LuH2Br (space group R-3m) / HSE06+D3(BJ) / lowest optical phonon frequency at Γ (imaginary shown as negative): 48.13 cm⁻¹
SnS2 (space group Pna21) / HSE06 / computed energy gap: 2.86 eV; vs lab value: SnS2 (P-3m1): band gap = 2.28 eV (single crystal, XPS and inverse photoemission)
VTiCN (space group R3m) / PBEsol / lowest optical phonon frequency at Γ (imaginary shown as negative): 198.5 cm⁻¹
GeSiC (space group Imm2) / HSE12 / mean atomic volume: 14.1 Å^3/atom
NbSi5C6 (space group P3m1) / LDA / mean atomic volume: 10.8 Å^3/atom
Ti6O (space group Cmmm) / MS-PBEl / computed energy gap: 0.00 eV
NbHfCN (space group I-4m2) / r2SCAN+SOC / ΔH_f: -1.26 eV/atom
CsRbAu2H6 (space group I-4m2) / optPBE-vdW / longitudinal wave velocity of the polycrystalline aggregate: 2.130 km s⁻¹ / S-wave velocity of the polycrystalline material: 1.218 km s⁻¹ / θ_D^el: 153.3 K
Ta3Rh5 (space group Cmmm) / MACE-MPA-0 (machine-learned potential) / mean atomic volume: 15.5 Å^3/atom
SnGe2Si3N8 (space group R-3m) / r²SCAN / directionally averaged hole effective mass (harmonic mean): 1.166 mₑ
Li2BaTiO4 (space group I-42m), -0.75% strain applied along the [001] axis / r²SCAN / average strain perpendicular to the loading direction: 0.185 %
Au3NbSe3Te (space group R3m) / PET-OMAD-S (machine-learned potential) (remark: without LO-TO splitting) / maximum zone-center phonon frequency (no LO-TO splitting): 268 cm⁻¹
Cs2LiAlCl6 (space group Fm-3m) / r2SCAN+D4 (remark: without LO-TO splitting) / maximum zone-center phonon frequency (no LO-TO splitting): 332 cm⁻¹
MgCd4S2Se3 (space group R3m) / r2SCAN+rVV10 / ΔH_f: -0.92 eV/atom
Ca2CdSeO6 (space group R-3) / SCAN+rVV10 (remark: doubtful) / directionally averaged hole effective mass (harmonic mean): 2.533 mₑ
MgRh2Si (space group P4/mmm) / rSCAN / ΔH_f: -0.75 eV/atom